DFT results

[MACE-MPA-0 (machine-learned potential)] Cu2MgSnS4 (P-3m1): mean atomic volume = 23.7 Å^3/atom
[DFT (PBEsol)] GeSn2N4 (P2_1/m, No. 11), under uniaxial strain of +1% in the [001] direction: m_e* = 0.13 m₀
[rigid-ion Morse (force field)] SrAl2SnO6 (R32, No. 155), at a pressure of 12 GPa: mean atomic volume = 9.9 Å^3/atom
[DFT (PBE)] Cs2PtCl6 (Fm-3m), -1.5% uniaxial strain along [001]: computed band-gap energy = 2.00 eV; vs expt.: unstrained Cs2PtCl6 (Fm-3m): optical gap 2.16 eV (powder)